{"compound": "Be2NCl", "space_group": "I-42d", "method": "r2SCAN", "volume [Å³/atom]": 10.9}
{"compound": "KCaCo2N2", "space_group": "P-4m2", "method": "r2SCAN", "volume [Å³/atom]": 16.9}
{"compound": "Li3Al2H8(BH4)", "space_group": "No. 1", "method": "r2SCAN", "volume [Å³/atom]": 12.2}
{"compound": "Rb2AgVSe4", "space_group": "No. 70", "method": "PBE", "volume [Å³/atom]": 32.8, "expt.": "volume = 30.71 Å³/atom (diffraction)"}
{"compound": "ScMnC2", "space_group": "No. 129", "method": "r2SCAN", "volume [Å³/atom]": 10.7}
{"compound": "FePSe3", "space_group": "No. 2", "method": "r²SCAN+rVV10", "volume [Å³/atom]": 22.2, "expt.": "FePSe3 (R3): volume = 22.43 Å³/atom (diffraction)"}
{"compound": "SrGeO3", "space_group": "Cmcm", "method": "HSE06", "volume [Å³/atom]": 15.7, "expt.": "SrGeO3 (C2/c): volume = 15.91 Å³/atom (293 K, diffraction)"}
{"compound": "Li6RhBr8", "space_group": "No. 139", "method": "r²SCAN+rVV10", "volume [Å³/atom]": 21.1}